Computed values

Within DFT (r2SCAN), Ta2Nb8C9 (#5) (non-spin-polarized) is found to have a density of 9.01 g/cm³, a cohesive energy of 7.84 eV/atom and a states at Fermi level of 0.321 per eV per atom.

Within r²SCAN+rVV10, a (221)-oriented surface of V3Ga2N (#213) is found to have a surface energy of 2.23 J/m².

Within DFT (r2SCAN), Hf13Ti26C26N (#147) (non-spin-polarized) is found to have an energy of formation of -0.90 eV per atom.

La2Cu3In5 (#72) (face: (1 0 0)) was studied in DFT (r2SCAN), where its surface energy of the lowest termination of (100) equals 0.90 J/m² and its work function of the lowest termination of (100) equals 3.52 eV.

A (100)-oriented surface of ordered Sc0.5Al0.5N (#33) was studied in DFT (r2SCAN), where its ionization potential equals 4.47 eV.

Within DFT (r2SCAN), Sc2NS (R-3m) is found to have a net moment of 0.00 μB per atom.

Cu3AsSe3S (#8) was studied in RPBE, where its adsorption energy of O by RPBE equals 1.731 eV, its adsorption energy of OOH by RPBE equals 4.10 eV and its adsorption energy of O less that of OOH by RPBE equals -2.37 eV.

Within DFT (r2SCAN), Ca2Ni3 (Cmce) is found to have an energy of the cheapest swap of two unlike atoms of 2.30 eV.

Within DFT (r2SCAN), a (001)-oriented surface of Chinese purple (#139) is found to have a surface energy of 0.60 J/m².

holmium scandium oxide (#62) was studied in r²SCAN+rVV10, where its volume equals 12.0 Å³ per atom. Experiment gives it a volume of 12.26 Å³/atom (diffraction).

Pb3(BO3)2 (C2/m) was studied in HSE06+D3, where its net moment equals 0.00 μB per atom.

Within DFT (r2SCAN), CaMg2Ni9 (#166) (face: (0 0 1), rich: Ca) is found to have a surface energy of the lowest termination of (001) at the Ca-rich limit of 0.86 J/m² and a work function of the lowest termination of (001) at the Ca-rich limit of 2.13 eV.